Calculated properties

1. Rh5Pt (P-62m): r2SCAN unit-cell parameter a 4.690 Å, lattice parameter c 4.421 Å
2. Mg4YAg (Pmma), Ca substituting for Mg (next to 2 Ag, 8 Mg and 2 Y), 1 in 16: r2SCAN unit-cell parameter a 8.860 Å, b lattice parameter 4.145 Å, lattice parameter c 7.809 Å, average of the 12 shortest interatomic distances from the doping site 3.266 Å, ΔV_atom/V_atom 2.915 %
3. La2TaNbO8 (P2), P substituting for O (site 1 of 4), 12.5% P: r2SCAN unit-cell parameter a 5.435 Å, b lattice parameter 6.032 Å, lattice parameter c 5.518 Å, average nearest-neighbor distance at the doped site 2.528 Å, ΔV_atom/V_atom 7.558 %
4. MnGa2SbO8 (Cmmm): r2SCAN unit-cell parameter a 6.325 Å, b lattice parameter 6.462 Å, lattice parameter c 5.985 Å
5. SrP4 (P-1), Ca substituting for Sr, 1 in 6: r2SCAN unit-cell parameter a 5.321 Å, b lattice parameter 6.013 Å, lattice parameter c 7.912 Å, average of the 6 shortest interatomic distances from the doping site 3.029 Å, ΔV_atom/V_atom -1.486 %
6. InAl2As3 (P3m1): r2SCAN unit-cell parameter a 4.100 Å, lattice parameter c 20.30 Å
7. Sn3Ge5S3Te5 (Pm), Sb substituting for Te (site 2 of 5), 20% Sb: r²SCAN+rVV10 unit-cell parameter a 8.583 Å, b lattice parameter 4.091 Å, lattice parameter c 11.91 Å, average of the 6 shortest interatomic distances from the doping site 2.924 Å, ΔV_atom/V_atom -2.993 %
8. Zr3TiVGe3 (P-31m), As substituting for Ge, 1 in 12: r2SCAN unit-cell parameter a 7.827 Å, lattice parameter c 5.319 Å, average of the 11 shortest interatomic distances from the doping site 2.835 Å, ΔV_atom/V_atom -0.116 %
9. RbKAu2S2 (Amm2), Ag substituting for Au, 12.5% Ag: HSE06 unit-cell parameter a 6.802 Å, b lattice parameter 6.563 Å, lattice parameter c 8.115 Å, average of the 2 shortest interatomic distances from the doping site 2.361 Å, ΔV_atom/V_atom -0.882 %
10. Sc2SbS (R-3m), Te substituting for S, 1 in 7: r2SCAN unit-cell parameter a 3.931 Å, lattice parameter c 19.62 Å, average of the 6 shortest interatomic distances from the doping site 2.910 Å, ΔV_atom/V_atom 2.792 %
11. Si2GeSn (R-3m): r2SCAN unit-cell parameter a 4.090 Å, lattice parameter c 40.21 Å
12. akimotoite (MgSiO3): HSE06 unit-cell parameter a 4.724 Å, lattice parameter c 13.56 Å; vs lab value: a = 4.728, c = 13.559 Å (ilmenite type)
13. Ba4AsBr5 (Immm): r2SCAN unit-cell parameter a 4.924 Å, b lattice parameter 8.878 Å, lattice parameter c 18.60 Å, calculated density 4.182 g/cc, average nearest-neighbour interatomic distance 3.260 Å, minimum interatomic distance 3.228 Å
14. BaMn2Bi2 (I4/mmm), Sb substituting for Bi, 1 in 10: r2SCAN (remark: not the ground state) unit-cell parameter a 4.586 Å, lattice parameter c 14.45 Å, average of the 4 shortest interatomic distances from the doping site 2.804 Å, ΔV_atom/V_atom -0.614 %
15. Cd5ZnS3Te3 (Cm), In substituting for Cd (site 2 of 5), 1 in 15: r2SCAN unit-cell parameter a 16.15 Å, b lattice parameter 4.380 Å, lattice parameter c 10.24 Å, average of the 4 shortest interatomic distances from the doping site 2.721 Å, ΔV_atom/V_atom 0.988 %
16. CaCu2Zn2 (I4/mmm), Ga substituting for Zn, 1 in 10: r2SCAN unit-cell parameter a 4.071 Å, lattice parameter c 10.42 Å, average of the 4 shortest interatomic distances from the doping site 2.466 Å, ΔV_atom/V_atom 0.179 %
17. Ti5MoMn6 (Immm): PBEsol unit-cell parameter a 4.163 Å, b lattice parameter 5.876 Å, lattice parameter c 12.45 Å, calculated density 7.248 g/cc, average nearest-neighbour interatomic distance 2.531 Å, minimum interatomic distance 2.517 Å
18. Ca4Zn3Sn (R-3m): r2SCAN unit-cell parameter a 5.227 Å, lattice parameter c 25.80 Å, calculated density 3.878 g/cc, average nearest-neighbour interatomic distance 3.134 Å, minimum interatomic distance 3.087 Å
19. BaGa4Al3 (P4/mmm), Zn substituting for Al (8-fold site), 1 in 12: r2SCAN unit-cell parameter a 4.682 Å, lattice parameter c 7.808 Å, average of the 8 shortest interatomic distances from the doping site 2.649 Å, ΔV_atom/V_atom -0.772 %
20. Zn4S3Se (R3m): r2SCAN unit-cell parameter a 3.860 Å, lattice parameter c 37.83 Å
21. Ca2SCl2 (R-3m): r²SCAN+D3(BJ) unit-cell parameter a 4.043 Å, lattice parameter c 27.09 Å
22. Mg2Cd3STe4 (Cm): HSE06 unit-cell parameter a 14.95 Å, b lattice parameter 4.505 Å, lattice parameter c 11.05 Å, calculated density 4.781 g/cc, average nearest-neighbour interatomic distance 2.699 Å, conventional unit-cell parameter β 119.9 deg
23. YSc4O (Cmcm), In substituting for Y, 1 in 4: r2SCAN (remark: doubtful: the cells may differ in a second way, such as a distortion that only some of them made, so their differences needn't come from the stated change) unit-cell parameter a 5.107 Å, b lattice parameter 15.46 Å, lattice parameter c 6.368 Å, ΔV_atom/V_atom -0.648 %
24. W2Si3C5 (Imm2): r2SCAN unit-cell parameter a 3.164 Å, b lattice parameter 15.49 Å, lattice parameter c 4.704 Å, calculated density 7.376 g/cc, average nearest-neighbour interatomic distance 1.924 Å, mean bond length at the W site for 4-fold coordination 2.060 Å
25. Sn2Se3 (R-3m): r²SCAN+D3(BJ) unit-cell parameter a 3.988 Å, lattice parameter c 28.30 Å, calculated density 6.063 g/cc, average nearest-neighbour interatomic distance 2.775 Å, average interlayer spacing 9.431 Å
26. Mg3Hg2ZnTe6 (P3m1), Ga substituting for Mg (site 3 of 3), 1 in 9: r2SCAN unit-cell parameter a 4.571 Å, lattice parameter c 22.24 Å, average of the 4 shortest interatomic distances from the doping site 2.766 Å, ΔV_atom/V_atom 0.237 %
27. Z-phase NbCrN: r2SCAN unit-cell parameter a 3.010 Å, lattice parameter c 7.351 Å; vs lab value: a = 3.037, c = 7.391 Å (diffraction)
28. As2SSe2 (C2/m), Sb substituting for As (6-fold site), 1 in 12: r²SCAN+D3(BJ) unit-cell parameter a 13.79 Å, b lattice parameter 3.688 Å, lattice parameter c 9.545 Å, average of the 6 shortest interatomic distances from the doping site 2.773 Å, ΔV_atom/V_atom 1.849 %
29. Ta2S3 (P6322), Sb substituting for Ta (site 1 of 3), 1 in 24: r2SCAN unit-cell parameter a 5.782 Å, lattice parameter c 12.58 Å, average of the 6 shortest interatomic distances from the doping site 2.692 Å, ΔV_atom/V_atom 1.666 %
30. Pt2AgSe4 (I41/amd): PBEsol unit-cell parameter a 7.563 Å, lattice parameter c 10.66 Å
31. T′-phase La2CuO4, As substituting for O (6-fold site), 1 in 20: r2SCAN unit-cell parameter a 4.069 Å, lattice parameter c 12.89 Å, average of the 2 shortest interatomic distances from the doping site 2.193 Å, ΔV_atom/V_atom 6.075 %
32. RuNi4 (I4/m): r2SCAN unit-cell parameter a 5.608 Å, lattice parameter c 3.510 Å, calculated density 10.10 g/cc, average nearest-neighbour interatomic distance 2.483 Å, minimum interatomic distance 2.480 Å